At the PBEsol level, L10 FePt (P4/mmm) shows a net spin moment of 1.60 μB per atom. In the lab, it shows a net moment of 1.7 μB/atom. At the r2SCAN level, brunogeierite (GeFe2O4) shows a net spin moment of 1.14 μB per atom. At the PBEsol level, RhCo3Ag (R3m) shows a net spin moment of 1.14 μB per atom. According to PBEsol, Mn2Co2Al7 (C2/m) (-2% biaxial strain in the (001) plane) (remark: doubtful: this method may have relaxed the cell to another structure than the given one) has a net spin moment of 0.00 μB per atom.